| Crystal | Space group | System | Theory | Result | measured |
|---|---|---|---|---|---|
| lutetium scandate (LuScO$_3$) | R3c, no. 161 | - | hybrid DFT (HSE06) | calculated band gap E$_g$ 6.31 eV | - |
| Te$_8$Se | C2, no. 5 | - | r2SCAN+rVV10 | ρ 6.01 g/cm^3; energy relative to competing phases 4 meV per atom; cohesive energy per atom 2.50 eV per atom | - |
| RhIrO$_4$ | I4$_1$md, no. 109 | - | DFT (r2SCAN) | V/N 10.5 Å³/atom | - |
| Be2Si | Fm-3m | - | HSEsol | net spin moment 0.00 μB/atom | - |
| celestine (strontium sulfate) | - | - | DFT (r2SCAN) | ρ 3.96 g/cm^3; energy relative to competing phases -324 meV per atom; cohesive energy per atom 5.11 eV per atom | density = 3.972 g/cm³ (celestite, X-ray density) |
| Cu$_3$Se$_2$ | P$\bar{4}$2$_1$m, no. 113 | - | DFT (PBE) | ρ 6.49 g/cm^3; energy relative to competing phases -26 meV per atom; cohesive energy per atom 3.29 eV per atom; DOS at E$_F$ 1.14 per eV per atom | density = 6.604 g/cm³ (umangite, X-ray density) |
| Zr$_9$Be$_8$Si$_4$Te$_3$ | P$\bar{6}$2m, no. 189 | - | DFT (r2SCAN) | B$_0$ 123 GPa | - |
| Ba$_2$ZnF$_6$ | I4/mmm, no. 139 | - | DFT (PBE) | V/N 15.8 Å³/atom | - |
| NaFePd$_2$ | Fm$\bar{3}$m, no. 225 | - | DFT (r2SCAN) | V/N 15.1 Å³/atom | - |
| Cr2MnCoP2 | P21/m | - | DFT (r2SCAN) | V/N 11.7 Å³/atom | - |
| Cs$_2$FeAs$_2$ | Ibam, no. 72 | - | DFT (r2SCAN) | V/N 35.5 Å³/atom | - |
| scandium carbodiimide (Sc$_2$(CN$_2$)$_3$) | C2/m, no. 12 | - | hybrid DFT (HSE06) | calculated band gap E$_g$ 4.04 eV | - |
| LiCaPt$_2$Cd | Pmmn, no. 59 | - | DFT (r2SCAN) | V/N 19.0 Å³/atom | - |
| Rb$_2$CuCl$_3$ | Pnma, no. 62 | - | HSEsol | calculated band gap E$_g$ 3.82 eV | - |
| RbMn$_2$TaS$_4$ | Cm, no. 8 | - | r2SCAN+rVV10 | V/N 28.4 Å³/atom | - |
| NaBeP | P4/nmm, no. 129 | - | DFT (r2SCAN) | electronic contribution to the dielectric constant from r2SCAN 6.65 | - |
| SrAgSF | P4/nmm | - | HSEsol | calculated minimum vertical gap between the valence and conduction bands 2.27 eV; ρ 5.62 g/cm^3; energy relative to competing phases -7 meV per atom | - |
| V$_2$SBrCl | P$\bar{3}$m1, no. 164 | - | r2SCAN+rVV10 | ρ 4.08 g/cm^3; energy relative to competing phases 59 meV per atom; cohesive energy per atom 4.54 eV per atom | - |
| CsCo$_2$As$_2$ | I4/mmm, no. 139 | compare: mixture | LDA against the same mixture | LDA energy relative to the mixture of competing phases -195 meV per atom | - |
| vacancy-ordered double perovskite Cs2ZrBr6 | Fm-3m | - | r2SCAN+rVV10 | net spin moment 0.00 μB/atom | - |
| LiFe2As2 | P4mm | - | DFT (r2SCAN) | ρ 4.77 g/cm^3; energy relative to competing phases 78 meV per atom; cohesive energy per atom 3.59 eV per atom; DOS at E$_F$ 0.38 per eV per atom | - |
| lithium disulfide (Li$_2$S$_2$) | Pnnm, no. 58 | - | DFT (r2SCAN) | ρ 1.74 g/cm^3; energy relative to competing phases 96 meV per atom; cohesive energy per atom 3.30 eV per atom | - |
| La$_2$Pd$_7$Au$_3$ | R3m, no. 160 | NM calculation | r2SCAN+rVV10 | V/N 18.3 Å³/atom | - |
| Na5Mn6Sb4As2 | Cmm2 | - | DFT (r2SCAN) | ρ 4.35 g/cm^3; energy relative to competing phases 47 meV per atom; cohesive energy per atom 2.89 eV per atom; DOS at E$_F$ 0.30 per eV per atom | - |
| MnCrO3(OH) | Pm | - | r2SCAN+U | V/N 8.4 Å³/atom | - |
| copper(II) sulfide (CuS) | I4/mmm, no. 139 | - | DFT (PBE) | net spin moment 0.00 μB/atom | - |
| ThOs$_3$B$_2$ | P6/mmm, no. 191 | - | DFT (r2SCAN) | V/N 13.8 Å³/atom | - |
| Mn$_2$CrSe$_3$ | P6$_3$/mcm, no. 193 | double counting: following, kelvin: 600 | PBEsol+DMFT at 600 K | percentage of magnetic-ion-derived states at the poorer edge of the DMFT gap E$_g$, reported as 0 if E$_g$ is zero or set by a wide band 0.0 % | - |
| Sr7Pd | I4/m | - | DFT (r2SCAN) | V/N 47.7 Å³/atom | - |
| barium digermanide (BaGe$_2$) | Imma, no. 74 | - | DFT (r2SCAN) | V/N 28.4 Å³/atom | BaGe2 (I41/amd): volume = 27.76 Å³/atom (diffraction) |
| Na$_2$TiN$_2$ | Ibam, no. 72 | - | HSEsol | enthalpy of formation -0.83 eV per atom | - |
| V$_6$WRe | Pm$\bar{3}$, no. 200 | - | DFT (r2SCAN) | net spin moment 0.00 μB/atom | - |